formula, symmetry, case, method, remark, ω_max(Γ) [1/cm], measured
Na5YSe2S2, P21, -, PET-OMat-S (machine-learned potential), without LO-TO splitting, 301, -
YNbO4, P21, -, SevenNet-l3i5 (machine-learned potential), without LO-TO splitting, 726, "YNbO4 (M fergusonite (monoclinic), C2/c): highest zone-centre phonon = 832 cm⁻¹ (Raman-active modes only, Raman spectroscopy)"
AlInPAs, #160, -, DFT-LDA, without LO-TO splitting, 384, -
TaTiO4, #115, -, SevenNet-l3i5 (machine-learned potential), without LO-TO splitting, 625, -
trigonal tellurium, #152, -1% isotropic strain within the (0001) plane, GGA-PBE, without LO-TO splitting, 128, "unstrained Te (P3121): highest zone-centre phonon = 141.2 cm⁻¹ (powder, Raman)"
NbTiCSi, #160, -, PET-OMAD-S (machine-learned potential), without LO-TO splitting, 666, -
PtGe2, Cmce, -, DFT-LDA, without LO-TO splitting, 248, -
HfAl2BaO6, #123, -, PET-OMat-S (machine-learned potential), without LO-TO splitting, 858, -